First-principles data

PET-OMat-S (machine-learned potential) gives Hf2Zr3TaCu2 (I4mm, #107) a volume of 19.5 Å^3/atom. Tersoff (force field) gives wurtzite BeO (P63mc) (+2% uniaxial strain along [1-100]) a volume of 7.5 Å^3/atom. Experimentally, unstrained BeO (P63mc) has a volume of 6.90 Å³/atom (diffraction). TM predicts that 2H-YCuO2 (P6_3/mmc, #194) has a volume of 15.3 Å^3/atom. PBEsol+D3 predicts that MgZn2N2 (P-3m1, #164) (+2% biaxial strain in the (0001) plane) has a volume of 10.8 Å^3/atom. MS-PBEl gives Ta2Ti (I4/mmm, #139) a volume of 17.6 Å^3/atom. r²SCAN gives Fe3Ge (Pm-3n, #223) a volume of 12.4 Å^3/atom. Experimentally, Fe3Ge (P63/mmc) has a volume of 12.21 Å³/atom (diffraction). HSE06 predicts that NiRhCu8 (P2/m) has a volume of 12.0 Å^3/atom. bond-order (force field) gives ordered Cd0.5Zn0.5Te (Pmm2, #25) (+1% biaxial strain in the (001) plane) a volume of 30.8 Å^3/atom. PBEsol gives AgInTe2 (I-42d, #122) a volume of 33.0 Å^3/atom. As measured, AgInTe2 (I-42d) has a volume of 33.02 Å³/atom (diffraction). vdW-DF3-opt2 gives PdCd2 (P-3m1, #164) a volume of 18.7 Å^3/atom. WC predicts that TcAgF6 (R-3, #148) has a volume of 13.6 Å^3/atom. PET-OMAD-S (machine-learned potential) gives BaCu2S2 (I4_1/amd, #141) (-1% biaxial strain in the (001) plane) a volume of 23.8 Å^3/atom. As measured, unstrained BaCu2S2 (Pnma) has a volume of 19.67 Å³/atom (diffraction). r²SCAN+SOC predicts that ScMo5 (C2/m, #12) (-0.75% biaxial strain in the (001) plane) has a volume of 16.1 Å^3/atom. BEEF-vdW gives ilmenite-type ZnSiO3 (R-3, #148) a volume of 9.4 Å^3/atom. Experimentally, ZnSiO3 (C2/c) has a volume of 11.05 Å³/atom (diffraction). HSE06 gives Heusler FeCo2Sn a volume of 13.4 Å^3/atom. r²SCAN gives HfZr5Rh4Cu2 (I4mm, #107) (+4.5% biaxial strain in the (110) plane) a volume of 17.8 Å^3/atom.